| crystal | space group | system | experiment | theory | remark | result |
|---|---|---|---|---|---|---|
| Rb2Na2ZrS3Se | #1 | - | - | HSE06 | - | calculated band gap 3.8 eV |
| alpha-GeSe | - | - | band gap 1.14 eV (orthorhombic, single crystal) | DD-r2SCANH | - | calculated band gap 1.4 eV |
| Ag2GeSeTe2 | #36 | - | - | GW (G₀W₀@r2SCAN) | - | calculated band gap 0.5 eV |
| Hf3CP2 | #71 | - | - | optB86b-vdW | - | volume 16 Å³ per atom |
| Ca2Ga3 | #71 | - | - | HISS | - | volume 23 Å³ per atom |
| La2Pt4ZnAg3 | C222 | -1% biaxial strain in the (100) plane | - | PBEsol | - | density of states within about 0.2 eV of the Fermi level 0.390 states/eV per atom; energy relative to the unstrained cell 2.386 meV/atom; mean in-plane stress, positive in tension -1.932 GPa |
| VWMoSi6 | #42 | - | - | HSE06 | - | volume 13 Å³ per atom |
| cubic Hf3N4 | I-43d | -3% uniaxial strain along [110] | unstrained Hf3N4 (cubic Th3P4 type, I-43d): band gap 1.8 eV (nearly direct; spectroscopy combined with theory, soft X-ray spectroscopy) | HSE06 | - | calculated smallest direct gap 1.879 eV; energy relative to the unstrained cell 11.46 meV/atom; uniaxial stress, positive in tension -12.00 GPa |
| MgHe2TiF6 | #225 | - | - | PBEsol | doubtful | hole mass (harmonic mean over directions) 3.069 m_e |
| NiAg2Si | I4/mmm | - | - | PBEsol+DMFT | - | largest lasting moment of a d shell in the paramagnet 0.090 μB; largest instantaneous moment of a d shell 0.964 μB; mass enhancement of the quasiparticles 1.262 |
| WIrRh2 | #63 | - | - | RPA@r2SCAN | - | energy of mixing from WIr3 and WRh3 in the P63/mmc structure -12.02 meV/atom |
| SrMn2Bi2 | #164 | - | - | HSE06 | not the ground state | calculated band gap 0.0 eV |
| Cd4S2SeTe | R3m | - | - | vdW-DF3-opt2 | - | volume 29 Å³ per atom |
| Fe2CoNiPd4P4 | #121 | - | - | PBEsol | - | longitudinal speed of sound in a polycrystal 5.934 km/s; transverse speed of sound in a polycrystal 2.893 km/s; elastic Debye temperature 419.7 K |
| YTaO4 | #36 | - | YTaO4 (phase not stated): optical gap 5.0 eV (luminescence excitation spectrum) | HSE06 | - | calculated band gap 5.1 eV |
| Li2InGaO4 | #82 | - | - | HSE06 | - | calculated band gap 3.9 eV |